rhombohedral CaCN₂ (space group R3̄m, #166) by an estimate of Ce³⁺'s light (r²SCAN+U ΔSCF and a learned potential's force constants) → estimated Stokes shift of the Ce³⁺ emission 0.16 eV, estimated FWHM of each of the two Ce³⁺ emission bands at room temperature 170 meV
monoclinic K₂(NO₂)(NO₃) (space group P2₁/m, #11) by DFT (r2SCAN) → bulk modulus 18 GPa
monoclinic Ba₅SrMg₂Si₄O₁₆(101) surface (space group C2/m, #12) by DFT (r2SCAN) → γ_surf 0.78 J/m2
NaBaB5O9 (space group P21/c) by DFT (r2SCAN) → density 3.18 g/cc, formation energy with respect to competing phases -11 meV/atom, cohesive energy (E_coh) 6.45 eV per atom; vs observed: density = 3.232 g/cm³ (calculated from X-ray cell, X-ray diffraction)
tetragonal potassium tantalum niobium selenide KTa₁₄Nb₄Se₄ (space group P4/mmm, #123) by DFT (r2SCAN) → computed energy gap 0.00 eV
trigonal zirconium nitride Zr₅N₆ (space group P3̄m1, #164) by DFT (r2SCAN) → G-modulus 100 GPa, E-modulus 263 GPa
tetragonal Pd-Cu-Ag-Au compound Pd₃Cu₂₁Ag₂Au₁₀ (space group P4/mmm, #123) by DFT (r2SCAN) → ΔE_f -0.06 eV per atom
U3Ni3As4 (space group I-43d), face: (1 0 0) by DFT (r2SCAN) → mean specific surface energy of the Wulff polyhedron 1.43 J/m2, Wulff shape flatness 1, Wulff shape elongation 1, Wadell sphericity of the Wulff polyhedron 0.99, formation energy at a particle size of 5 nm -0.643 eV per atom, {100} Wulff area fraction 2 %
tetragonal Zr-Pd-Hg compound Zr₆Pd₂Hg(001) surface (space group I4/mmm, #139) by DFT (r2SCAN) → vacuum work function 3.96 eV
monoclinic strontium iron tungsten oxide Sr₉Fe₅WO₂₁ (space group C2/m, #12) by r²SCAN+U → average volume per atom 12.9 A^3/atom
orthorhombic RbTaMoSe₂S₂ (space group Pmm2, #25) by r²SCAN+rVV10 → bulk modulus 53 GPa
tetragonal MgAl₂GeAs₄ (space group I4̄2m, #121) by DFT (r2SCAN) → G-modulus 37 GPa, E-modulus 93 GPa
triclinic lead oxide PbO₂ (space group P1̄, #2) by DFT (r2SCAN) → density 9.11 g/cc, cohesive energy (E_coh) 3.75 eV per atom; vs observed: PbO2 (P42/mnm): density = 9.37 g/cm³ (298 K); PbO2 (rutile, P42/mnm): cohesive energy = 232.3 kcal/mol
Mg4MnO5 (space group I4/m) by r²SCAN+rVV10 → density 4.05 g/cc, formation energy with respect to competing phases 20 meV/atom, cohesive energy (E_coh) 5.29 eV per atom
monoclinic titanium tantalum oxide TiTa₂O₇ (space group C2/c, #15) by hybrid DFT (HSE06) → computed minimum vertical gap between the valence and conduction bands 3.93 eV
monoclinic Ni(N₂)(NO₃)₂(100) surface (space group Pc, #7) by r²SCAN+U+rVV10 → γ_surf 0.05 J/m2
tetragonal Cs₂CdSiO₄ (space group I4̄, #82) by hybrid DFT (HSE06) → net magnetic moment μ 0.00 Bohr magnetons per atom
VS2 (space group R3) by r²SCAN+rVV10 → density 3.48 g/cc, formation energy with respect to competing phases 36 meV/atom, cohesive energy (E_coh) 4.72 eV per atom, N(E_F) 0.16 per eV per atom
monoclinic scandium titanium oxide Sc₂Ti₂O₇ (space group C2/m, #12) by DFT (r2SCAN) → bulk modulus 147 GPa
monoclinic Li₄ZnGe₂Te₃S₄ (space group C2, #5) by an optimally tuned hybrid with spin-orbit coupling → computed energy gap 3.06 eV
A15 V₃Ge (space group Pm3̄n, #223) by DFT (r2SCAN) (remark: the magnetic order is undecided) → net magnetic moment μ 0.12 Bohr magnetons per atom
tetragonal zirconium cobalt silicide ZrCo₂Si₂ (space group I4/mmm, #139) by r²SCAN, from the Fermi surface → direction-averaged plasma frequency 4.45 eV
orthorhombic Nb (space group Pnma, #62) by DFT (r2SCAN) → average volume per atom 18.1 A^3/atom; vs observed: Nb (Im-3m): volume = 18.56 Å³/atom (diffraction)
tetragonal strontium lanthanum aluminum oxide SrLaAlO₄ (space group I4mm, #107), O monovacancy by the study of a defect (r²SCAN, against HSE06's band edges) → E_f(V_O) at E_F = E_VBM + E_g/2 in the O-poor limit -1.59 eV